DFT results

According to r2SCAN+rVV10, Ga₂SrO₄ [P2₁/c] has a static relative permittivity of 9.6. As measured, Ga2SrO4 (P21/c) has a static permittivity of 9.2 (ceramic, microwave frequency, sintered at 1275 C).
According to HSE06, Heusler GaVMn₂ [Fm-3m] has a volume of 15.1 Å³ per atom. In experiments on it, the volume is 14.15 Å³/atom (diffraction).
According to HSEsol, Mn4Nb2O9 [P-3c1] has a computed minimum vertical gap between the valence and conduction bands of 3.48 eV.
At the PBE0 level, α-Co₂SiO₄ shows a spin moment of cobalt of 2.63 μ_B. In the lab, it shows an ordered moment of 3.86 μB (olivine, single crystal, for Co, 2.5 K, Co1 site (0,0,0), total moment, single-crystal neutron diffraction).
According to HSE06, B4 ZnO has a volume of 12.0 Å³ per atom. In the lab, it shows a volume of 11.80 Å³/atom (diffraction).
At the HSE06 level, trigonal Se [P3221] shows a computed minimum vertical gap between the valence and conduction bands of 2.66 eV. In experiments on Se (P3221), the smallest direct gap is 1.95 eV (at an unstated temperature).
At the GGA-PBE level, Lu [P63/mmc] shows an elastic stiffness constant C33 of 94.0 GPa, an elastic stiffness constant C44 of 30.7 GPa and an elastic stiffness constant C66 of 31.4 GPa. As measured, it has a C33 of 80.86 GPa (hcp, single crystal, 300 K), a C44 of 26.79 GPa (hcp, single crystal, 300 K, adiabatic) and a C66 of 27.1 GPa (hcp, single crystal, 300.1 K).
At the vdW-DF-cx level, Ag₅IO₆ [R-3c] shows a volume of 13.4 Å³ per atom. In experiments on it, the volume is 13.63 Å³/atom (diffraction).
According to r2SCAN+D4, rock salt RbI has a formation energy from the elements of -1.71 eV atom⁻¹. As measured, it has a formation enthalpy of -328 kJ/mol (298 K).
At the B3LYP level, rock salt CaS [Fm-3m] shows an a-axis length of 5.756 Å. Experiment gives it a = 5.689 Å (powder, X-ray diffraction).
At the PBE0 level, phenacite (Be₂SiO₄) shows a bulk modulus B0 of 191 GPa. Measurements on it find a bulk modulus of 201 GPa (high-pressure X-ray diffraction).
According to r²SCAN, cubic TiCaO₃ [Pm-3m] has a computed band gap Eg of 2.33 eV. In experiments on TiCaO3 (orthorhombic perovskite, Pnma), the band gap is 3.62 eV (powder, 300 K, UV-vis diffuse reflectance).